First-principles data

Compound & Symmetry & Method & Remark & Result & measured \\
\hline
pyrite-type osmium ditelluride & - & PBE & - & volume 23 Å^3/atom & volume = 21.81 Å³/atom (diffraction) \\
TiCrCs2Cl6 & #13 & r2SCAN+U & - & volume 29 Å^3/atom & - \\
MnFeF5 & C2 & r2SCAN+U & - & crystal density 3.89 g/cm^3; E_hull (compound itself excluded from the hull) 13 meV atom⁻¹ & - \\
BaRa2PoO6 & #225 & r2SCAN & - & crystal density 7.92 g/cm^3; E_hull (compound itself excluded from the hull) 4 meV atom⁻¹; cohesive energy E_c 4.61 eV atom⁻¹ & - \\
ZnFeRbP2 & #119 & HSE06 & - & E_g^HSE06 0.94 eV & - \\
TcFeF7 & #2 & r2SCAN+U & - & maximum atomic magnetic moment μ_max 4.07 Bohr magnetons; saturation magnetic polarisation J_s 0.00 T; magnetic energy difference ΔE = E_other − E_FM (lowest-energy other order) -84.2 meV per magnetic atom & - \\
CoHf & #62 & r2SCAN & - & rigidity modulus 56 GPa; Young modulus 153 GPa & - \\
Ni13La & #226 & r2SCAN+rVV10 & the magnetic order is undecided & maximum atomic magnetic moment μ_max 0.75 Bohr magnetons; saturation magnetic polarisation J_s 0.58 T; magnitude of the spin polarisation of the Fermi-level density of states 76 % & - \\
N2S5O4Cl4 & #5 & r2SCAN+D4 & - & magnetic moment 0.0 Bohr magnetons per atom & - \\
Zr3PbO8 & #1 & r2SCAN & - & formation energy from the elements -3.0 eV atom⁻¹ & - \\
KMgO6(O2) & I-4c2 & r2SCAN & - & crystal density 2.23 g/cm^3; E_hull (compound itself excluded from the hull) 230 meV atom⁻¹; cohesive energy E_c 3.19 eV atom⁻¹ & - \\
LiZrPdAl & F-43m & HSE06 & - & calculated minimum vertical gap between the valence and conduction bands 1.46 eV & - \\
Zr3Ni2PtAl3 & P-62m & r2SCAN & - & formation energy from the elements -0.8 eV atom⁻¹ & - \\
Co3Tl2S4 & #72 & r2SCAN+rVV10 & - & magnetic moment 0.0 Bohr magnetons per atom & - \\
PbMgC2O6 & #167 & r2SCAN & - & bulk modulus B_0 91 GPa & - \\
AlPd2Lu & #225 & r2SCAN & - & formation energy from the elements -0.9 eV atom⁻¹ & - \\